First-principles data

1T-MnO2 (P-3m1) by BEEF-vdW (remark: without LO-TO splitting) => highest optical phonon frequency at Γ 567 cm-1; vs expt.: MnO2 (lambda, delithiated spinel, Fd-3m): highest zone-centre phonon = 640 cm⁻¹ (powder, ex situ Raman mapping)
YCu4Zn2 (I4/mmm), +1.5% biaxial strain in the (001) plane by SevenNet-0 (machine-learned potential) (remark: without LO-TO splitting) => highest optical phonon frequency at Γ 250 cm-1
Sr<sub>2</sub>PbSnO<sub>6</sub> (P2<sub>1</sub>/c) by HSE06 (remark: without LO-TO splitting) => highest optical phonon frequency at Γ 697 cm-1
Cl (P2<sub>1</sub>/c), 3 GPa by BEEF-vdW (remark: doubtful: it relaxed to a cell whose proportions differ from the given one's by over 8%; without LO-TO splitting) => highest optical phonon frequency at Γ 465 cm-1; vs expt.: Cl (Cmce) at ambient pressure: highest zone-centre phonon = 539 cm⁻¹ (Raman spectroscopy)
Sc<sub>3</sub>In<sub>2</sub>AlN<sub>6</sub> (P2/m) by PET-OMAD-S (machine-learned potential) (remark: without LO-TO splitting) => highest optical phonon frequency at Γ 629 cm-1
AgGa3As2Se2 (P-4m2) by PBEsol (remark: without LO-TO splitting) => highest optical phonon frequency at Γ 270 cm-1
CuAlS<sub>2</sub> (P6<sub>3</sub>/mmc) by r2SCAN (remark: without LO-TO splitting) => highest optical phonon frequency at Γ 503 cm-1; vs expt.: CuAlS2 (I-42d): highest zone-centre phonon = 446 cm⁻¹ (single crystal, 300 K, Raman scattering)
h-BN (P6<sub>3</sub>/mmc), [0001], [1-100] shear strain component = +1.5% by r2SCAN+rVV10 (remark: doubtful: the differences between the cells may be largely numerical noise or rounding; without LO-TO splitting) => highest optical phonon frequency at Γ 1371 cm-1; vs expt.: unstrained BN (hexagonal, AA' stacking, P63/mmc): highest zone-centre phonon = 1367 cm⁻¹ (infrared spectroscopy)
VInAsF6 (P3), on the lattice of VInSbF6 by PBEsol (remark: without LO-TO splitting) => highest optical phonon frequency at Γ 484 cm-1
Sr4Ir4AlCdSi2 (I4mm) by r2SCAN (remark: without LO-TO splitting) => highest optical phonon frequency at Γ 389 cm-1
ZrNi3B (Pm-3m) by HSE06 (remark: without LO-TO splitting) => highest optical phonon frequency at Γ 612 cm-1
Sn<sub>3</sub>Ge<sub>3</sub>Pb<sub>2</sub> (R3m) by PBEsol (remark: without LO-TO splitting) => highest optical phonon frequency at Γ 234 cm-1
chalcopyrite CuAlSe<sub>2</sub> (I-42d) by r2SCAN (remark: without LO-TO splitting) => highest optical phonon frequency at Γ 367 cm-1
Be2SSe (I-42d), at 5 GPa by r2SCAN (remark: without LO-TO splitting) => highest optical phonon frequency at Γ 667 cm-1
Ti<sub>2</sub>WCu (P4/mmm) by PET-OMat-S (machine-learned potential) (remark: without LO-TO splitting) => highest optical phonon frequency at Γ 290 cm-1
Ti6Zn2C (P4/mmm) by HSE06 (remark: without LO-TO splitting) => highest optical phonon frequency at Γ 729 cm-1
Ta2Si (I4/mcm), +1.2% uniaxial strain along [100] by PBEsol (remark: without LO-TO splitting) => highest optical phonon frequency at Γ 441 cm-1
Au<sub>2</sub>InSi<sub>3</sub> (P-4m2) by MACE-MPA-0 (machine-learned potential) (remark: without LO-TO splitting) => highest optical phonon frequency at Γ 212 cm-1
Cu<sub>2</sub>GeTe<sub>3</sub> (P31m) by PET-OMat-S (machine-learned potential) (remark: without LO-TO splitting) => highest optical phonon frequency at Γ 198 cm-1
Ba<sub>2</sub>IrO<sub>4</sub> (I4/mmm) by optB88-vdW (remark: without LO-TO splitting) => highest optical phonon frequency at Γ 548 cm-1
MgCd<sub>3</sub>Se<sub>2</sub>Te<sub>2</sub> (Amm2) by PBEsol (remark: without LO-TO splitting) => highest optical phonon frequency at Γ 263 cm-1
MgZrAuAg (F-43m) by SevenNet-0 (machine-learned potential) (remark: without LO-TO splitting) => highest optical phonon frequency at Γ 218 cm-1
MgTe (F-43m) by PBEsol (remark: without LO-TO splitting) => highest optical phonon frequency at Γ 238 cm-1; vs expt.: MgTe (phase not stated): zone-centre TO phonon = 235 cm⁻¹ (300 K, Raman spectroscopy)
marcasite FeS<sub>2</sub>, 4 GPa by PBEsol (remark: without LO-TO splitting) => highest optical phonon frequency at Γ 497 cm-1; vs expt.: FeS2 (Pnnm) at ambient pressure: highest zone-centre phonon = 455 cm⁻¹ (Raman scattering)
Ti<sub>7</sub>TaC<sub>4</sub> (R3m) by GFN1-xTB (tight binding) (remark: without LO-TO splitting) => highest optical phonon frequency at Γ 654 cm-1
La3P2S (Immm) by HSE06 (remark: without LO-TO splitting) => highest optical phonon frequency at Γ 267 cm-1
Sn<sub>2</sub>S<sub>2</sub>SeTe (P3m1) by r2SCAN+rVV10 (remark: without LO-TO splitting) => highest optical phonon frequency at Γ 321 cm-1
Sc<sub>2</sub>HfIr<sub>2</sub> (P-3m1) by HSE12s (remark: without LO-TO splitting) => highest optical phonon frequency at Γ 267 cm-1
TaTi2Mo5 (I4/mmm) by PET-OMat-S (machine-learned potential) (remark: without LO-TO splitting) => highest optical phonon frequency at Γ 273 cm-1
AgHg<sub>2</sub>TlSe<sub>2</sub>S<sub>2</sub> (Cm) by PBEsol (remark: without LO-TO splitting) => highest optical phonon frequency at Γ 251 cm-1
GaNbO<sub>4</sub> (C2/m) by r2SCAN (remark: without LO-TO splitting) => highest optical phonon frequency at Γ 919 cm-1
As<sub>2</sub>Te<sub>2</sub>Se (Immm) by r2SCAN (remark: without LO-TO splitting) => highest optical phonon frequency at Γ 180 cm-1